Calculated properties

LiCuNiF$_{6}$ (#148), transition: Curie by PBE force theorem, mean field -> Curie temperature T$_{C}$ in the mean-field approximation (force theorem) 500 K
B1 YSb by HSE06 -> atomic volume 29.7 A^3/atom; vs measured: volume 29.28 Å³/atom (diffraction)
CsAuCd$_{2}$P$_{2}$ (#12) by r2SCAN+rVV10 -> atomic volume 27.2 A^3/atom
Cs$_{2}$LiGdI$_{6}$ (#166) by PBE -> maximum local magnetic moment 6.91 μ_B, magnetization 0.18 T, energetic preference for ferromagnetism over the lowest-lying alternative ordering 0.0 meV per magnetic atom
YMgScO$_{4}$ (#36) by PBE -> atomic volume 11.6 A^3/atom
Bi2Sn2TeCl5 (R-3m) by r2SCAN+rVV10 -> magnetic moment per atom 0.00 μB per atom
Mn$_{3}$Ti$_{3}$O$_{8}$ (#14) by r2SCAN+U -> magnetic moment per atom 0.00 μB per atom
Co2CrBr6 (Pnnm) by PBE+U -> formation energy per atom -0.62 eV per atom
LiNiIn$_{2}$ (#225) by a learned potential, on a structure that the potential relaxed and DFT didn't -> V$_{MLIP}$ (MLIP-relaxed geometry, not DFT-relaxed) 15.85 A^3/atom, MLFF formation energy E$_{form}$ of the MLFF-optimised structure without DFT re-optimisation -0.291 eV per atom, MLIP energy above competing phases (MLIP-relaxed structure, no DFT relaxation) -1 meV atom⁻¹
KBiTiS4 (Pmma) by r2SCAN+rVV10 -> theoretical energy band gap 0.51 eV
NiMnF6 (R-3) by r2SCAN+U fit to orders, Monte Carlo -> Curie point from a fit to magnetic orderings 45 K; vs measured: Curie temperature 39 K (ordered VF3 type)
CaLaCoAlO$_{6}$ (#146) by r2SCAN+U -> formation energy per atom -2.79 eV per atom
ZnSiO$_{3}$ (#67), compare: mixture by PBEsol against the same mixture -> PBEsol energy relative to the mixture of competing phases 40 meV atom⁻¹
KNaCaSiO$_{4}$ (#82) by r2SCAN -> formation energy per atom -2.70 eV per atom
CeMnO3 (Pnma) by PBE -> magnetic moment per atom 0.67 μB per atom
Na$_{3}$Mn$_{2}$NiAs$_{3}$ (#129) by r2SCAN -> theoretical density 4.36 g cm⁻³, energy above the lowest-energy combination of other phases 6 meV atom⁻¹, energy of cohesion 3.14 eV per atom, Fermi-level density of states 0.25 per eV per atom
Li$_{2}$ZnSi (#194) by PBE -> formation energy per atom -0.29 eV per atom
Lu$_{2}$RuC$_{2}$ (#62) by r2SCAN -> C p-projected N(E$_{F}$) 0.154 per eV per atom of any kind
kesterite-type Cu$_{2}$ZnGeSe$_{4}$ by HSE06 -> theoretical energy band gap 1.09 eV; vs measured: band gap 1.38 eV (powder, diffuse reflectance)
Li3PaSe4 (I-43m) by r2SCAN+rVV10 -> magnetic moment per atom 0.00 μB per atom
NaCa$_{9}$ (#123) by r2SCAN -> formation energy per atom 0.01 eV per atom
Ag2SrGeSe4 (I222) by PBE -> theoretical density 5.42 g cm⁻³, energy above the lowest-energy combination of other phases -7 meV atom⁻¹, energy of cohesion 3.28 eV per atom, Fermi-level density of states 0.01 per eV per atom
HfSiS (#62) by r2SCAN -> theoretical density 7.68 g cm⁻³, energy above the lowest-energy combination of other phases 261 meV atom⁻¹, energy of cohesion 5.66 eV per atom, Fermi-level density of states 0.13 per eV per atom
orthorhombic Fe$_{3}$B (#62), double counting: fixed, kelvin: 600 by PBEsol+DMFT at 600 K with a fixed double counting -> share of the density of states projected onto magnetic ions at the poorer gap edge in dynamical mean-field theory (0 if there is no gap or a wide band sets it) 0.0 %